Computed values

According to r2SCAN, Ag11CrV12F72 (C2/m, #12) has a density of 3.72 g/cm³, an energy above competing phases of 16 meV/atom and a cohesive energy of 4.20 eV/atom. According to r2SCAN+rVV10, Cs3Ag3Bi2 (R-3m) has a bulk modulus of 18 GPa. According to the study of doping limits (r2SCAN+rVV10, against HSE06's band edges), CdBeTe2 (I-42d, #122) has a p-type doping limit above the valence-band top of -0.61 eV and a n-type doping limit below the conduction-band bottom of 0.876 eV. At the r2SCAN+U level, RbYMnWO6 (P21, #4) shows a shear modulus of 36 GPa and a Young's modulus of 92 GPa. At the r2SCAN+rVV10, without spin-orbit coupling, averaged at 300 K, over all directions level, Nd3Au3Bi4 (I-43d) shows a mean hole mass of 1.19 mₑ. At the G₀W₀@r2SCAN level, LuGa(BO3)2 (R-3, #148) shows a theoretical band gap by G0W0 of 7.97 eV. At the HSE06 level, Lu3SbO7 (Cmcm, #63) shows a theoretical band gap of 4.66 eV. At the r2SCAN+rVV10 level, Sc2SbTe (P63/mmc) shows a density of 5.58 g/cm³, an energy above competing phases of -15 meV/atom, a cohesive energy of 4.72 eV/atom and a states at Fermi level of 0.61 per eV per atom. According to r2SCAN+rVV10, RbPN2 (I-42d, #122) has a net magnetic moment of 0.00 μB/atom. When BaAu (Pnma) is measured, the volume is 32.83 Å³/atom (diffraction). According to r2SCAN, BaAu (Pnma, #62) has a volume of 33.5 Å³/atom. According to r2SCAN+rVV10, CuCoS2 (R3m) has a bulk modulus of 129 GPa. According to r2SCAN, the (213) surface of VBe4 (I4/mmm) has a surface energy of 2.61 J/m2. At the r2SCAN (on a learned potential's structures, which DFT didn't relax again where its forces were small, with any size correction from that potential's own relaxations) level, Ba3CdTa2O9 (P-3m1, #164) shows a migration barrier for O by vacancies in all three directions of 1.81 eV. At the r2SCAN+rVV10 level, the (01-15) surface of Rb3K3Zn4Sn3Se13 (R3m, #160) (remark: may be polar) shows a surface energy of 0.29 J/m2. At the r2SCAN level, Ag2ZnIn2S5 (C2221, #20) shows a volume of 23.5 Å³/atom. According to r2SCAN+rVV10, FePdSb6 (Pn-3, #201) has a net magnetic moment of 0.00 μB/atom. At the r2SCANh level, Mg15CdTa8N24 (P1) shows a volume of 13.2 Å³/atom. According to r2SCAN, Ba24Bi15O60(AsO4) (R3m) has a net magnetic moment of 0.00 μB/atom. According to r2SCAN+rVV10, GeNb2Te4 (P21/c, #14) has a net magnetic moment of 0.00 μB/atom. At the HSE06 level, SiPN3 (P21, #4) shows a net magnetic moment of 0.00 μB/atom. As measured, BaMg(CO3)2 (R-3c) has a formation enthalpy of -2351 kJ/mol (298.15 K, temperature dependence of the solubility product). According to r2SCAN, norsethite BaMg(CO3)2 (R-3c, #167) has a formation energy of -2.33 eV/atom. According to a fit to the RPA's screening (on r2SCAN's bands), Cd2ZnTe3 (Cc, #9) has an inverse range of the screening of 1.14 Å⁻¹. According to r2SCAN, Ti2VMo2 (R-3m) has a volume of 15.4 Å³/atom. According to r2SCAN, Mo2NiB2 (Immm, #71) has a shear modulus of 195 GPa and a Young's modulus of 486 GPa.